Relaxed structures from a DFT study of Hf on Sb's site in Sb2S3 (Pnma)

They can include metastable forms and reference structures, such as a clean host or a free molecule. Learned potentials proposed many of the starting structures, and made any amorphous part.

A periodic cell (HfS36Sb23, charge +1), relaxed in r2SCAN+rVV10 with forces of up to 0.10 eV/Å left:
60
Lattice="0 0 -11.2231 0 -11.4668 0 -11.522 0 0" pbc="T T T"
Hf -0.003 -10.577 -11.084
Sb -9.639 -7.031 -10.56
Sb -1.82 -7.06 -10.545
Sb -5.729 -6.972 -10.46
S -9.947 -1.145 -10.354
S -1.773 -1.245 -10.281
S -5.765 -1.451 -10.131
S -1.786 -9.365 -9.576
S -9.702 -9.337 -9.586
S -5.747 -9.247 -9.502
Sb -0.017 -2.435 -8.951
S -3.774 -6.364 -8.769
S -11.502 -6.318 -8.766
S -7.705 -6.339 -8.781
Sb -3.849 -2.429 -8.827
Sb -7.61 -2.457 -8.736
S -7.772 -0.396 -7.384
S -3.8 -0.412 -7.383
S -0.025 -0.503 -7.336
Sb -7.663 -8.286 -7.177
Sb -3.804 -8.31 -7.156
Sb -11.489 -8.272 -7.137
S -5.812 -3.271 -6.961
S -9.603 -3.406 -6.607
S -1.935 -3.407 -6.617
S -9.565 -7.163 -5.917
S -5.726 -7.212 -5.944
S -1.89 -7.174 -5.908
Sb -5.797 -1.083 -5.657
Sb -9.652 -1.135 -5.578
Sb -1.949 -1.142 -5.59
Sb -0.014 -4.506 -4.965
Sb -7.735 -4.559 -4.809
Sb -3.817 -4.584 -4.782
S -11.513 -10.039 -4.568
S -7.694 -10.059 -4.524
S -3.811 -10.064 -4.518
S -3.943 -2.265 -3.962
S -7.626 -2.259 -3.934
S -0.016 -2.28 -3.891
Sb -5.758 -8.987 -3.266
Sb -9.627 -8.976 -3.211
Sb -1.876 -8.997 -3.208
S -9.582 -5.181 -3.154
S -1.957 -5.179 -3.155
S -5.763 -5.21 -3.076
S -5.754 -11.024 -1.781
S -9.694 -10.994 -1.709
S -1.804 -11.019 -1.689
Sb -9.601 -3.156 -1.591
Sb -1.931 -3.152 -1.57
Sb -5.763 -3.195 -1.54
S -11.497 -8.25 -0.976
S -7.678 -8.117 -1.027
S -3.82 -8.119 -1.028
S -0.006 -4.3 -0.395
S -7.712 -4.253 -0.3
S -3.8 -4.263 -0.293
Sb -7.686 -10.371 -0.022
Sb -3.853 -10.37 -0.028

A periodic cell (HfS36Sb23, charge -1), relaxed in r2SCAN+rVV10:
60
Lattice="0 0 -11.2231 0 -11.4668 0 -11.522 0 0" pbc="T T T"
Hf -0.015 -10.582 -11.1
Sb -9.692 -6.974 -10.597
Sb -1.825 -6.979 -10.58
Sb -5.751 -6.904 -10.453
S -5.769 -1.201 -10.4
S -9.899 -1.004 -10.37
S -1.662 -1.009 -10.324
S -9.715 -9.285 -9.62
S -1.814 -9.29 -9.613
S -5.769 -9.196 -9.538
Sb 0 -2.323 -9.085
Sb -7.249 -2.622 -8.991
Sb -4.305 -2.613 -8.954
S -11.516 -6.304 -8.771
S -7.719 -6.315 -8.774
S -3.803 -6.34 -8.759
S -7.537 -0.651 -7.293
S -3.998 -0.647 -7.295
S -11.505 -0.508 -7.263
Sb -11.504 -8.289 -7.172
Sb -7.68 -8.29 -7.208
Sb -3.82 -8.318 -7.188
S -9.56 -3.531 -6.525
S -1.935 -3.523 -6.55
S -5.751 -3.563 -6.23
S -9.589 -7.154 -5.957
S -5.741 -7.201 -5.977
S -1.897 -7.165 -5.963
Sb -9.57 -1.253 -5.614
Sb -1.931 -1.26 -5.615
Sb -5.764 -1.197 -5.476
Sb -11.519 -4.554 -4.844
Sb -7.695 -4.623 -4.727
Sb -3.821 -4.621 -4.724
S -3.82 -9.992 -4.553
S -0.018 -9.989 -4.591
S -7.732 -9.986 -4.549
S 0 -2.284 -3.852
S -7.743 -2.372 -3.697
S -3.759 -2.364 -3.705
Sb -9.654 -8.899 -3.263
Sb -5.779 -8.901 -3.305
Sb -1.899 -8.903 -3.268
S -5.74 -5.289 -2.984
S -9.664 -5.223 -2.973
S -1.835 -5.229 -2.97
S -9.716 -10.922 -1.76
S -5.768 -10.935 -1.845
S -1.826 -10.926 -1.753
Sb -9.619 -3.168 -1.555
Sb -5.743 -3.19 -1.604
Sb -1.892 -3.177 -1.541
S -7.691 -8.023 -1.078
S -3.843 -8.025 -1.069
S -0.005 -8.175 -0.968
S -7.656 -4.228 -0.259
S -11.507 -4.238 -0.161
S -3.831 -4.236 -0.247
Sb -7.718 -10.288 -0.087
Sb -3.841 -10.294 -0.094

A periodic cell (HfS36Sb23, atomic moments summing to 0.5 μB), relaxed in r2SCAN+rVV10:
60
Lattice="0 0 -11.2231 0 -11.4668 0 -11.522 0 0" pbc="T T T"
S -10.324 -0.946 -10.641
Sb -5.747 -6.952 -10.483
Sb -1.865 -7.008 -10.546
Sb -9.637 -6.904 -10.539
S -2.062 -1.419 -10.153
S -5.765 -1.474 -10.13
S -1.79 -9.347 -9.622
S -9.721 -9.235 -9.631
S -5.774 -9.228 -9.51
Sb -0.017 -2.364 -9.04
Sb -7.663 -2.568 -8.87
Sb -3.89 -2.595 -8.896
S -3.782 -6.366 -8.755
S -7.709 -6.316 -8.769
S -0.013 -6.286 -8.764
S -7.663 -0.567 -7.349
S -3.833 -0.577 -7.328
S -11.486 -0.496 -7.326
Sb -11.512 -8.278 -7.168
Sb -7.674 -8.304 -7.201
Sb -3.818 -8.331 -7.168
S -1.867 -3.463 -6.588
S -9.555 -3.477 -6.537
S -5.739 -3.472 -6.543
S -9.585 -7.153 -5.967
S -5.734 -7.212 -5.974
S -1.905 -7.19 -5.916
Sb -9.539 -1.198 -5.581
Sb -5.696 -1.197 -5.578
Sb -1.875 -1.204 -5.616
Sb -11.493 -4.561 -4.853
Sb -7.655 -4.565 -4.834
Sb -3.801 -4.572 -4.814
S -11.516 -9.985 -4.579
S -7.702 -9.997 -4.577
S -3.824 -10.052 -4.538
S -11.493 -2.312 -3.824
S -7.647 -2.324 -3.799
S -3.803 -2.304 -3.829
Sb -5.762 -8.957 -3.289
Sb -9.607 -8.843 -3.323
Sb -1.901 -8.963 -3.245
S -9.585 -5.226 -3.082
S -5.705 -5.243 -3.062
S -1.887 -5.214 -3.067
S -5.789 -10.996 -1.8
S -9.68 -10.845 -1.808
S -1.825 -10.983 -1.683
Sb -9.582 -3.188 -1.623
Sb -1.887 -3.199 -1.555
Sb -5.719 -3.233 -1.547
S -11.495 -8.018 -1.091
S -3.853 -8.095 -1.03
S -7.677 -8.05 -1.027
S -11.476 -4.265 -0.269
S -7.67 -4.276 -0.298
S -3.781 -4.314 -0.25
Sb -7.77 -10.327 -0.065
Sb -3.912 -10.358 -0.039
Hf -0.009 -10.281 -0.016

A periodic cell (HfS36Sb23, charge +1), relaxed in r2SCAN+rVV10 with forces of up to 0.14 eV/Å left:
60
Lattice="0 0 -11.2231 0 -11.4668 0 -11.522 0 0" pbc="T T T"
Sb -5.756 -6.95 -10.476
Sb -9.661 -6.945 -10.236
Sb -1.825 -6.939 -10.232
S -9.578 -1.387 -10.234
S -5.78 -1.44 -10.192
S -1.982 -1.384 -10.24
S -5.754 -9.268 -9.587
S -9.713 -9.21 -9.198
S -1.797 -9.205 -9.185
Sb -7.709 -2.52 -8.913
Sb -3.839 -2.516 -8.916
Sb -0.015 -2.304 -8.94
S -7.625 -6.303 -8.642
S -3.889 -6.297 -8.647
S -11.509 -6.394 -8.493
S -7.684 -0.506 -7.384
S -3.859 -0.503 -7.386
S -0.009 -0.225 -7.379
Hf -11.514 -8.721 -7.263
Sb -7.616 -8.368 -7.172
Sb -3.888 -8.354 -7.181
S -9.637 -3.356 -6.674
S -1.886 -3.35 -6.669
S -5.765 -3.418 -6.641
S -9.64 -7.496 -6.02
S -1.844 -7.478 -6.035
S -5.749 -7.204 -5.821
Sb -5.775 -1.147 -5.66
Sb -9.566 -1.153 -5.567
Sb -1.985 -1.15 -5.567
Sb -11.516 -4.535 -4.93
Sb -7.676 -4.533 -4.915
Sb -3.83 -4.53 -4.905
S -0.002 -9.943 -4.777
S -7.657 -10.063 -4.489
S -3.896 -10.04 -4.491
S -7.7 -2.272 -3.91
S -3.829 -2.269 -3.901
S -0.005 -2.288 -3.894
Sb -9.601 -8.888 -3.373
Sb -1.952 -8.883 -3.371
Sb -5.789 -8.831 -3.314
S -9.611 -5.223 -3.167
S -1.902 -5.217 -3.167
S -5.755 -5.148 -3.176
S -9.664 -10.958 -1.88
S -1.861 -10.956 -1.879
S -5.764 -10.951 -1.767
Sb -9.598 -3.261 -1.579
Sb -1.896 -3.253 -1.571
Sb -5.751 -3.202 -1.526
S -7.758 -8.039 -0.974
S -3.758 -8.03 -0.994
S -11.52 -8.016 -0.925
S -11.503 -4.323 -0.258
S -7.656 -4.348 -0.32
S -3.829 -4.34 -0.318
Sb -0.001 -10.34 -0.174
Sb -7.647 -10.321 -0.091
Sb -3.872 -10.312 -0.103

A periodic cell (HfS36Sb23, charge -1), relaxed in r2SCAN+rVV10:
60
Lattice="0 0 -11.2231 0 -11.4668 0 -11.522 0 0" pbc="T T T"
Sb -5.817 -6.968 -10.422
Sb -1.838 -6.964 -10.288
Sb -9.623 -6.957 -10.191
S -1.961 -1.587 -10.181
S -9.642 -1.522 -10.195
S -5.809 -1.537 -10.15
S -5.836 -9.266 -9.45
S -9.735 -9.134 -8.951
S -1.721 -9.097 -8.954
Sb -0.014 -2.669 -8.931
Sb -7.74 -2.622 -8.901
Sb -3.877 -2.643 -8.881
S -7.596 -6.277 -8.574
S -3.935 -6.273 -8.635
S -11.503 -6.127 -8.474
S -0.028 -0.613 -7.482
S -7.707 -0.556 -7.427
S -3.848 -0.584 -7.429
Sb -3.817 -8.349 -7.303
Hf -11.419 -8.302 -7.243
Sb -7.694 -8.39 -7.06
S -1.925 -3.46 -6.626
S -9.617 -3.431 -6.61
S -5.78 -3.434 -6.623
S -1.97 -7.222 -5.97
S -9.551 -7.162 -5.916
S -5.687 -7.124 -5.844
Sb -1.908 -1.172 -5.691
Sb -9.59 -1.074 -5.679
Sb -5.765 -1.177 -5.622
S -11.418 -9.909 -5.259
Sb -11.506 -4.522 -4.869
Sb -7.725 -4.519 -4.888
Sb -3.86 -4.549 -4.834
S -3.888 -10.112 -4.625
S -7.786 -10.049 -4.648
S -3.863 -2.264 -3.887
S -0.026 -2.282 -3.862
S -7.695 -2.245 -3.9
Sb -9.708 -8.955 -3.688
Sb -2.433 -8.313 -3.666
Sb -5.343 -8.343 -3.635
S -9.599 -5.189 -3.127
S -5.785 -5.165 -3.105
S -1.928 -5.183 -3.119
S -9.764 -10.969 -1.984
S -1.928 -10.969 -1.832
S -5.641 -10.887 -1.697
Sb -9.596 -3.19 -1.574
Sb -5.759 -3.202 -1.506
Sb -1.915 -3.178 -1.524
S -7.804 -8.022 -0.857
S -11.517 -8.006 -0.761
S -3.67 -8.057 -0.697
S -11.504 -4.342 -0.352
Sb -0.016 -10.436 -0.31
S -3.832 -4.359 -0.31
S -7.688 -4.344 -0.306
Sb -3.748 -10.452 -0.11
Sb -7.485 -10.313 -0.09

A periodic cell (HfS36Sb23, atomic moments summing to 0.5 μB), relaxed in r2SCAN+rVV10 with forces of up to 0.12 eV/Å left:
60
Lattice="0 0 -11.2231 0 -11.4668 0 -11.522 0 0" pbc="T T T"
Sb -3.918 -10.31 -11.194
Sb -5.743 -6.918 -10.448
Sb -9.631 -6.89 -10.222
Sb -1.833 -6.909 -10.212
S -9.636 -1.47 -10.226
S -5.794 -1.464 -10.201
S -1.958 -1.485 -10.218
S -5.84 -9.219 -9.482
S -9.718 -9.105 -9.059
S -1.729 -9.12 -9.028
Sb -0.031 -2.592 -8.98
Sb -3.868 -2.566 -8.935
Sb -7.722 -2.547 -8.932
S -3.913 -6.254 -8.583
S -7.605 -6.231 -8.589
S -11.487 -6.167 -8.495
S -0.023 -0.562 -7.468
S -7.704 -0.519 -7.427
S -3.86 -0.542 -7.421
Hf -11.452 -8.401 -7.264
Sb -7.649 -8.281 -7.154
Sb -3.823 -8.326 -7.186
S -9.609 -3.464 -6.667
S -5.779 -3.445 -6.652
S -1.927 -3.441 -6.661
S -1.873 -7.394 -5.932
S -9.56 -7.192 -5.947
S -5.711 -7.205 -5.774
Sb -9.659 -1.163 -5.706
Sb -5.798 -1.192 -5.668
Sb -1.961 -1.19 -5.666
S -11.171 -9.983 -5.235
Sb -3.85 -4.582 -4.871
Sb -11.515 -4.549 -4.909
Sb -7.691 -4.543 -4.9
S -3.917 -10.091 -4.504
S -7.636 -10.02 -4.488
S -7.68 -2.284 -3.897
S -3.843 -2.294 -3.919
S -0.021 -2.289 -3.919
Sb -9.665 -8.833 -3.621
Sb -5.738 -8.76 -3.446
Sb -2.078 -8.812 -3.399
S -9.609 -5.191 -3.154
S -5.752 -5.196 -3.127
S -1.92 -5.223 -3.147
S -9.731 -10.889 -1.928
S -1.951 -10.883 -1.803
S -5.754 -10.872 -1.688
Sb -9.595 -3.198 -1.598
Sb -5.752 -3.212 -1.572
Sb -1.915 -3.232 -1.592
S -7.773 -7.974 -0.918
S -3.759 -8 -0.754
S -0.017 -7.953 -0.81
S -11.505 -4.333 -0.345
S -7.68 -4.321 -0.339
S -3.821 -4.339 -0.322
Sb -0.026 -10.333 -0.227
Sb -7.688 -10.268 -0.117

A periodic cell (HfS36Sb23, charge +2, atomic moments summing to 0.7 μB), relaxed in r2SCAN+rVV10 with forces of up to 0.14 eV/Å left:
60
Lattice="0 0 -11.2231 0 -11.4668 0 -11.522 0 0" pbc="T T T"
Sb -5.767 -6.964 -10.463
S -1.986 -1.379 -10.252
Sb -9.662 -6.981 -10.219
Sb -1.847 -6.992 -10.218
S -9.571 -1.381 -10.247
S -5.777 -1.441 -10.193
S -5.76 -9.273 -9.566
S -9.707 -9.241 -9.212
S -1.812 -9.247 -9.2
Sb -7.712 -2.514 -8.908
Sb -3.832 -2.512 -8.909
Sb -0.016 -2.261 -8.941
S -7.653 -6.316 -8.639
S -3.865 -6.324 -8.646
S -11.518 -6.449 -8.483
S -7.686 -0.496 -7.381
S -3.856 -0.497 -7.383
S -0.006 -0.167 -7.382
Hf -11.52 -8.833 -7.26
Sb -7.632 -8.404 -7.172
Sb -3.885 -8.405 -7.177
S -9.642 -3.35 -6.677
S -1.879 -3.344 -6.675
S -5.765 -3.412 -6.645
S -9.682 -7.509 -6.055
S -1.826 -7.519 -6.056
S -5.754 -7.204 -5.863
Sb -5.778 -1.139 -5.677
Sb -9.557 -1.168 -5.543
Sb -2 -1.165 -5.548
Sb -11.519 -4.539 -4.94
Sb -7.68 -4.533 -4.924
Sb -3.83 -4.531 -4.917
S -11.514 -9.964 -4.743
S -7.652 -10.03 -4.51
S -3.891 -10.031 -4.506
S -7.705 -2.268 -3.912
S -3.823 -2.266 -3.906
S -0.004 -2.295 -3.884
Sb -9.595 -8.876 -3.364
Sb -1.934 -8.879 -3.378
Sb -5.772 -8.821 -3.334
S -9.609 -5.226 -3.176
S -1.901 -5.22 -3.176
S -5.752 -5.134 -3.192
S -9.648 -10.941 -1.88
S -1.873 -10.946 -1.882
S -5.765 -10.922 -1.769
Sb -9.598 -3.276 -1.58
Sb -1.889 -3.265 -1.576
Sb -5.743 -3.207 -1.512
S -7.772 -8.025 -0.951
S -3.752 -8.017 -0.958
S -0.005 -8.021 -0.937
S -7.649 -4.353 -0.323
S -11.501 -4.333 -0.254
S -3.822 -4.347 -0.319
Sb -0.007 -10.355 -0.179
Sb -7.653 -10.328 -0.075
Sb -3.88 -10.325 -0.084

A periodic cell (HfS36Sb23, charge +1), relaxed in r2SCAN+rVV10:
60
Lattice="0 0 -11.2231 0 -11.4668 0 -11.522 0 0" pbc="T T T"
Sb -1.697 -7.036 -10.555
Sb -5.576 -6.972 -10.505
Sb -9.448 -6.927 -10.544
S -10.183 -1.024 -10.486
S -2.088 -1.449 -10.212
S -5.815 -1.511 -10.133
S -1.642 -9.378 -9.642
S -9.582 -9.243 -9.631
S -5.647 -9.241 -9.517
Sb -0.099 -2.396 -9.013
Sb -3.915 -2.616 -8.908
S -3.652 -6.384 -8.781
S -11.408 -6.295 -8.776
S -7.582 -6.301 -8.784
Sb -7.656 -2.493 -8.713
S -3.918 -0.556 -7.408
S -0.115 -0.498 -7.355
S -7.857 -0.414 -7.405
Sb -11.398 -8.275 -7.18
Sb -7.57 -8.299 -7.22
Sb -3.717 -8.346 -7.185
S -6.027 -3.341 -6.882
S -1.986 -3.456 -6.639
S -9.695 -3.443 -6.586
S -9.476 -7.172 -5.953
S -5.629 -7.228 -5.99
S -1.806 -7.213 -5.921
Sb -2.078 -1.185 -5.653
Sb -5.9 -1.123 -5.679
Sb -9.772 -1.169 -5.577
Sb -0.108 -4.532 -4.96
Sb -7.844 -4.56 -4.847
Sb -3.905 -4.617 -4.768
S -11.408 -10.03 -4.592
S -7.583 -10.032 -4.599
S -3.721 -10.087 -4.546
S -4.032 -2.291 -3.988
S -7.741 -2.287 -3.885
S -0.101 -2.303 -3.878
Sb -5.655 -8.981 -3.31
Sb -9.499 -8.913 -3.312
Sb -1.785 -9.008 -3.249
S -9.678 -5.2 -3.147
S -5.828 -5.242 -3.085
S -2.042 -5.194 -3.141
S -5.664 -11.012 -1.803
S -9.542 -10.921 -1.8
S -1.685 -11.011 -1.668
Sb -9.684 -3.153 -1.657
Sb -5.844 -3.234 -1.556
Sb -2.016 -3.165 -1.547
S -11.36 -8.055 -1.118
S -7.558 -8.068 -1.044
S -3.725 -8.107 -1.045
S -0.091 -4.274 -0.385
S -7.797 -4.254 -0.324
S -3.88 -4.333 -0.297
Sb -7.584 -10.339 -0.068
Sb -3.749 -10.363 -0.037
Hf -11.346 -10.296 -0.034

A periodic cell (HfS36Sb23, atomic moments summing to 0.5 μB), relaxed in r2SCAN+rVV10:
60
Lattice="0 0 -11.2231 0 -11.4668 0 -11.522 0 0" pbc="T T T"
S -10.334 -0.926 -10.635
Sb -1.749 -6.979 -10.546
Sb -9.515 -6.872 -10.521
Sb -5.636 -6.924 -10.478
S -5.791 -1.455 -10.131
S -2.105 -1.42 -10.137
S -1.702 -9.325 -9.628
S -9.635 -9.204 -9.624
S -5.694 -9.201 -9.506
Sb -0.047 -2.341 -9.043
Sb -3.928 -2.585 -8.877
Sb -7.692 -2.542 -8.877
S -11.45 -6.261 -8.754
S -7.627 -6.287 -8.753
S -3.701 -6.34 -8.749
S -3.878 -0.56 -7.323
S -7.694 -0.542 -7.346
S -0.005 -0.473 -7.323
Sb -11.445 -8.258 -7.166
Sb -7.605 -8.287 -7.197
Sb -3.75 -8.309 -7.169
S -1.904 -3.437 -6.59
S -9.595 -3.454 -6.54
S -5.777 -3.452 -6.531
S -5.663 -7.191 -5.97
S -9.516 -7.14 -5.96
S -1.837 -7.168 -5.913
Sb -9.605 -1.173 -5.595
Sb -5.771 -1.176 -5.571
Sb -1.945 -1.181 -5.607
Sb -7.734 -4.537 -4.834
Sb -3.882 -4.549 -4.812
Sb -0.046 -4.538 -4.848
S -11.444 -9.965 -4.573
S -7.625 -9.974 -4.576
S -3.753 -10.024 -4.532
S -7.687 -2.296 -3.797
S -3.84 -2.283 -3.821
S -0.011 -2.287 -3.824
Sb -5.688 -8.927 -3.287
Sb -1.827 -8.928 -3.252
Sb -9.528 -8.824 -3.325
S -9.621 -5.2 -3.081
S -5.746 -5.22 -3.061
S -1.921 -5.192 -3.065
S -5.712 -10.967 -1.797
S -9.597 -10.824 -1.806
S -1.746 -10.943 -1.673
Sb -9.618 -3.162 -1.623
Sb -1.92 -3.18 -1.557
Sb -5.752 -3.212 -1.54
S -11.413 -7.96 -1.103
S -3.775 -8.062 -1.026
S -7.595 -8.019 -1.024
S -7.703 -4.253 -0.291
S -3.813 -4.304 -0.258
S -11.504 -4.24 -0.264
Sb -7.671 -10.3 -0.069
Sb -3.82 -10.33 -0.034
Hf -11.432 -10.212 -0.031

A periodic cell (HfS36Sb23, atomic moments summing to 0.5 μB), relaxed in r2SCAN+rVV10 with forces of up to 0.15 eV/Å left:
60
Lattice="0 0 -11.2231 0 -11.4668 0 -11.522 0 0" pbc="T T T"
Hf -0.015 -10.342 -11.205
Sb -9.706 -7.007 -10.569
S -1.307 -0.957 -10.576
Sb -5.814 -6.938 -10.466
Sb -1.916 -6.934 -10.525
S -9.557 -1.357 -10.169
S -5.836 -1.444 -10.133
S -9.757 -9.337 -9.61
S -1.837 -9.253 -9.611
S -5.798 -9.223 -9.511
Sb -0.014 -2.354 -9.009
Sb -3.936 -2.562 -8.915
Sb -7.708 -2.527 -8.87
S -7.774 -6.338 -8.764
S -3.852 -6.339 -8.751
S -0.017 -6.292 -8.762
S -3.897 -0.556 -7.36
S -7.74 -0.53 -7.321
S -0.051 -0.482 -7.317
Sb -7.716 -8.303 -7.185
Sb -3.864 -8.323 -7.182
Sb -0.014 -8.275 -7.159
S -1.965 -3.459 -6.563
S -9.663 -3.434 -6.581
S -5.824 -3.446 -6.574
S -5.785 -7.215 -5.963
S -1.945 -7.16 -5.961
S -9.621 -7.177 -5.915
Sb -9.669 -1.179 -5.576
Sb -5.824 -1.181 -5.591
Sb -2.015 -1.18 -5.607
Sb -0.007 -4.547 -4.874
Sb -7.685 -4.559 -4.835
Sb -3.84 -4.555 -4.843
S -3.873 -10.012 -4.557
S -0.073 -9.991 -4.575
S -7.758 -10.04 -4.525
S -7.737 -2.303 -3.829
S -3.894 -2.298 -3.844
S -0.044 -2.308 -3.828
Sb -5.825 -8.952 -3.278
Sb -1.979 -8.857 -3.31
Sb -9.69 -8.973 -3.227
S -9.632 -5.224 -3.089
S -5.794 -5.226 -3.08
S -1.958 -5.208 -3.1
S -5.774 -10.991 -1.792
S -1.874 -10.857 -1.786
S -9.744 -10.993 -1.688
Sb -9.621 -3.222 -1.59
Sb -1.919 -3.175 -1.621
Sb -5.796 -3.222 -1.545
S -0.056 -8.058 -1.051
S -7.715 -8.089 -1.034
S -3.882 -8.052 -1.026
S -7.718 -4.318 -0.272
S -0.043 -4.282 -0.303
S -3.847 -4.243 -0.276
Sb -3.795 -10.328 -0.065
Sb -7.648 -10.342 -0.021

A periodic cell (HfS36Sb23, charge -1), relaxed in r2SCAN+rVV10:
60
Lattice="0 0 -11.2231 0 -11.4668 0 -11.522 0 0" pbc="T T T"
S -10.434 -0.905 -10.859
Sb -5.68 -6.983 -10.579
Sb -1.834 -6.98 -10.622
Sb -9.562 -6.886 -10.569
S -2.286 -1.398 -10.316
S -6.004 -1.503 -10.141
S -1.743 -9.349 -9.719
S -9.691 -9.226 -9.699
S -5.746 -9.226 -9.544
Sb -4.015 -2.583 -9.065
Sb -11.032 -2.449 -9.051
S -3.728 -6.366 -8.82
S -11.494 -6.291 -8.818
S -7.687 -6.32 -8.821
Sb -7.917 -2.777 -8.709
S -7.759 -0.658 -7.362
S -3.875 -0.61 -7.363
Sb -7.634 -8.321 -7.272
S -11.376 -0.565 -7.34
Sb -11.472 -8.276 -7.212
Sb -3.78 -8.33 -7.241
S -5.742 -3.551 -6.468
S -1.903 -3.551 -6.547
S -9.543 -3.515 -6.411
S -5.695 -7.201 -6.061
S -1.87 -7.173 -5.969
S -9.549 -7.146 -6.034
Sb -1.911 -1.277 -5.671
Sb -5.718 -1.255 -5.623
Sb -9.581 -1.189 -5.552
Sb -7.64 -4.601 -4.758
S -7.657 -9.971 -4.659
Sb -3.808 -4.577 -4.749
Sb -0.092 -4.596 -4.746
S -3.788 -10.033 -4.598
S -11.485 -9.94 -4.625
S -3.822 -2.272 -3.824
S -0.019 -2.313 -3.8
S -7.627 -2.368 -3.704
Sb -9.554 -8.798 -3.404
Sb -5.718 -8.961 -3.336
Sb -1.882 -8.889 -3.321
S -9.611 -5.256 -3.042
S -5.707 -5.245 -2.978
S -1.922 -5.179 -2.987
S -5.758 -11.006 -1.868
S -9.619 -10.797 -1.901
S -1.795 -10.928 -1.756
Sb -9.624 -3.187 -1.663
Sb -5.785 -3.184 -1.507
Sb -1.927 -3.06 -1.373
S -11.457 -7.952 -1.209
S -3.817 -8.071 -1.089
S -7.614 -8.038 -1.079
S -7.729 -4.25 -0.272
S -3.809 -4.326 -0.234
S -11.475 -4.247 -0.234
Sb -3.786 -10.413 -0.091
Sb -7.7 -10.341 -0.14
Hf -11.464 -10.188 -0.118

A periodic cell (HfS36Sb23, atomic moments summing to 0.5 μB), relaxed in r2SCAN+rVV10:
60
Lattice="0 0 -11.2231 0 -11.4668 0 -11.522 0 0" pbc="T T T"
S -10.365 -0.947 -10.664
Sb -1.732 -6.993 -10.576
Sb -9.487 -6.89 -10.552
Sb -5.613 -6.95 -10.518
S -2.154 -1.451 -10.158
S -5.836 -1.49 -10.147
S -1.684 -9.348 -9.671
S -9.627 -9.223 -9.661
S -5.683 -9.222 -9.532
Sb -0.082 -2.363 -9.084
Sb -7.735 -2.587 -8.893
Sb -3.971 -2.632 -8.909
S -3.68 -6.368 -8.783
S -11.439 -6.287 -8.785
S -7.621 -6.309 -8.787
S -7.742 -0.579 -7.373
S -3.92 -0.605 -7.344
S -0.041 -0.506 -7.342
Sb -11.434 -8.282 -7.196
Sb -7.598 -8.315 -7.235
Sb -3.74 -8.34 -7.206
S -9.635 -3.494 -6.558
S -5.824 -3.492 -6.553
S -1.943 -3.479 -6.605
S -9.507 -7.167 -5.989
S -5.654 -7.218 -6.015
S -1.829 -7.197 -5.942
Sb -9.654 -1.209 -5.624
Sb -5.821 -1.214 -5.597
Sb -1.994 -1.221 -5.632
Sb -0.1 -4.572 -4.862
Sb -7.787 -4.569 -4.847
Sb -3.929 -4.58 -4.826
S -3.748 -10.056 -4.57
S -11.433 -9.99 -4.602
S -7.616 -9.999 -4.621
S -7.726 -2.333 -3.805
S -3.885 -2.311 -3.845
S -0.051 -2.322 -3.837
Sb -9.515 -8.851 -3.356
Sb -5.681 -8.958 -3.33
Sb -1.818 -8.952 -3.289
S -5.784 -5.254 -3.074
S -9.663 -5.232 -3.094
S -1.964 -5.224 -3.078
S -5.704 -10.989 -1.828
S -9.576 -10.853 -1.84
S -1.738 -10.964 -1.704
Sb -9.657 -3.178 -1.658
Sb -5.791 -3.242 -1.558
Sb -1.958 -3.203 -1.576
S -11.402 -7.972 -1.161
S -3.769 -8.079 -1.058
S -7.578 -8.04 -1.053
S -7.745 -4.278 -0.317
S -3.847 -4.333 -0.274
S -0.024 -4.256 -0.283
Sb -7.649 -10.319 -0.096
Sb -3.793 -10.347 -0.067
Hf -11.41 -10.212 -0.082

A periodic cell (HfS36Sb23, charge +1), relaxed in r2SCAN+rVV10:
60
Lattice="0 0 -11.2231 0 -11.4668 0 -11.522 0 0" pbc="T T T"
Hf -0.007 -10.587 -11.063
Sb -1.843 -7.052 -10.533
Sb -9.668 -7.041 -10.55
Sb -5.753 -6.966 -10.442
S -9.876 -1.167 -10.306
S -1.696 -1.195 -10.292
S -5.773 -1.449 -10.113
S -1.801 -9.354 -9.561
S -9.718 -9.344 -9.567
S -5.762 -9.243 -9.487
Sb -0.004 -2.43 -8.941
S -3.793 -6.355 -8.754
S -11.516 -6.314 -8.754
S -7.723 -6.337 -8.766
Sb -7.639 -2.438 -8.751
Sb -3.881 -2.429 -8.764
S -7.756 -0.396 -7.361
S -3.783 -0.398 -7.363
S -0.007 -0.504 -7.313
Sb -7.678 -8.287 -7.17
Sb -11.507 -8.268 -7.129
Sb -3.821 -8.302 -7.149
S -5.772 -3.262 -6.959
S -9.588 -3.407 -6.59
S -1.928 -3.409 -6.592
S -9.581 -7.168 -5.899
S -5.743 -7.217 -5.928
S -1.906 -7.167 -5.9
Sb -9.621 -1.137 -5.564
Sb -5.772 -1.083 -5.633
Sb -1.917 -1.142 -5.562
Sb -11.515 -4.507 -4.954
Sb -7.718 -4.571 -4.783
Sb -3.793 -4.581 -4.774
S -0.011 -10.04 -4.558
S -7.713 -10.061 -4.503
S -3.822 -10.061 -4.503
S -7.602 -2.264 -3.927
S -3.924 -2.267 -3.933
S 0 -2.28 -3.876
Sb -5.772 -8.982 -3.251
Sb -9.647 -8.981 -3.199
Sb -1.893 -8.981 -3.204
S -9.565 -5.179 -3.135
S -5.754 -5.213 -3.057
S -1.937 -5.177 -3.139
S -5.765 -11.021 -1.767
S -9.712 -11.002 -1.69
S -1.817 -11.003 -1.684
Sb -9.581 -3.156 -1.559
Sb -1.915 -3.149 -1.558
Sb -5.748 -3.199 -1.523
S -11.518 -8.252 -0.952
S -7.691 -8.114 -1.016
S -3.835 -8.116 -1.014
S -11.509 -4.296 -0.377
S -7.7 -4.258 -0.274
S -3.784 -4.256 -0.282
Sb -7.692 -10.366 -0.01
Sb -3.852 -10.37 -0.018
